Calculated properties

GeBi4Te7 [P-3m1, No. 164]; DFT-r2SCAN (remark: doubtful: it includes the strain energy of another functional's geometry); heat of formation: -0.21 eV per atom; vs measured: formation enthalpy -231.7 kJ/mol (powder, 298 K, EMF of concentration cells)
HfNb3Si4 [Pmmm, No. 47]; DFT-PBE (remark: doubtful: it includes the strain energy of another functional's geometry); heat of formation: -0.36 eV per atom